Computed values

WSeTe (P-3m1) by LDA (remark: without LO-TO splitting) → top optical phonon 284 cm-1
diamond-cubic Ge (Fd-3m) by optB88-vdW (remark: without LO-TO splitting) → top optical phonon 258 cm-1; vs expt.: highest zone-centre phonon = 300.6 cm⁻¹ (diamond, Raman)
rhombohedral Nb₂Ru₃Ag (R3̄m, rhombohedral) by PET-OMat-S (machine-learned potential) (remark: without LO-TO splitting) → top optical phonon 335 cm-1
NiAs-type MgTe (P63/mmc), +1% biaxial strain in the (10-10) plane by PBEsol (remark: without LO-TO splitting) → top optical phonon 301 cm-1
orthorhombic Fe₂Co₃Pt (Cmmm, orthorhombic) by PET-OMat-S (machine-learned potential) (remark: without LO-TO splitting) → top optical phonon 273 cm-1
PtS (P42/mmc), +3% biaxial strain in the (100) plane, other dimensions held by MACE-MPA-0 (machine-learned potential) (remark: without LO-TO splitting) → top optical phonon 352 cm-1
monoclinic Na₄B₂O₅ (C2/c, monoclinic), -1% equibiaxial strain in (100) by PBE (remark: without LO-TO splitting) → top optical phonon 1335 cm-1
trigonal Sc₂YN₃ (P3̄m1, trigonal) by PET-MAD-S 1.6 (machine-learned potential) (remark: without LO-TO splitting) → top optical phonon 635 cm-1
trigonal Ti₃Ta₃C₄Si₂ (P3m1, trigonal) by PET-OMat-S (machine-learned potential) (remark: without LO-TO splitting) → top optical phonon 654 cm-1
rhombohedral Ga₅P₃As₂ (R3m, rhombohedral) by GFN1-xTB (tight binding) (remark: without LO-TO splitting) → top optical phonon 336 cm-1
tetragonal Cd₂SSe (P4̄m2, tetragonal), under biaxial strain of +4.5% in the (001) plane, other dimensions fixed by PET-OMat-S (machine-learned potential) (remark: without LO-TO splitting) → top optical phonon 202 cm-1
NbMg (Pm-3m) by PBEsol (remark: without LO-TO splitting) → top optical phonon 301 cm-1
tetragonal TiRuIrAl (P4mm, tetragonal), under biaxial strain of +3.6% in the (110) plane, other dimensions fixed by MACE-MPA-0 (machine-learned potential) (remark: without LO-TO splitting) → top optical phonon 303 cm-1
monoclinic CsK₄ (C2/m, monoclinic) by PBE (remark: without LO-TO splitting) → top optical phonon 68 cm-1
rhombohedral Li₂TaNbO₆ (R3̄, rhombohedral) by PBE (remark: without LO-TO splitting) → top optical phonon 867 cm-1
SnPtSe₄, two-dimensional structure, in-plane strain: +1%, biaxial by PET-MAD-S 1.6 (machine-learned potential) (remark: without LO-TO splitting) → top optical phonon 221 cm-1
cubic Sc₃NbN₄ (Pm3̄m, cubic), using the HfSc₃N₄ cell parameters by PET-OMAD-S (machine-learned potential) (remark: without LO-TO splitting) → top optical phonon 521 cm-1
monoclinic W₃MoSi₈ (C2/m, monoclinic) by MACE-MPA-0 (machine-learned potential) (remark: without LO-TO splitting) → top optical phonon 402 cm-1
tetragonal Lu₂ScInN₄ (I4̄m2, tetragonal) by PET-MAD-S 1.6+D3(BJ) (machine-learned potential) (remark: without LO-TO splitting) → top optical phonon 507 cm-1
rock-salt NaH by revPBE (remark: without LO-TO splitting) → top optical phonon 450 cm-1; vs expt.: highest zone-centre phonon = 500.3 cm⁻¹ (powder, zone-centre TO phonon)
VS₂, two-dimensional structure by r²SCAN (remark: without LO-TO splitting) → top optical phonon 445 cm-1
fluorite-type CoSi2 (Fm-3m), -2% biaxial strain in the (001) plane by PW91 (remark: without LO-TO splitting) → top optical phonon 359 cm-1
monoclinic In₃Li₅O₄ (C2/m, monoclinic) by MACE-MPA-0 (machine-learned potential) (remark: doubtful: it relaxed to a cell whose proportions differ from the given one's by over 8%; without LO-TO splitting) → top optical phonon 651 cm-1
rock-salt AlAs (Fm-3m) by PBE (remark: without LO-TO splitting) → top optical phonon 174 cm-1; vs expt.: AlAs (zinc blende, F-43m): highest zone-centre phonon = 363 cm⁻¹ (Raman)